C₆Si₅Sn in R3 / PET-OMat-S (machine-learned potential) / volume 11.4 Å³/atom
CuGaO₂ in R3m, -0.5% uniaxial deformation along [1-100] / MACE-MPA-0 (machine-learned potential) / volume 12.6 Å³/atom [measured: unstrained CuGaO2 (R-3m): volume = 11.32 Å³/atom (diffraction)]
LaO₂STi in P4/mmm, at a pressure of 6 GPa / PET-OMat-S (machine-learned potential) / volume 14.7 Å³/atom
BiCd₂ in P6/mmm / PET-OMAD-S (machine-learned potential) / volume 24.9 Å³/atom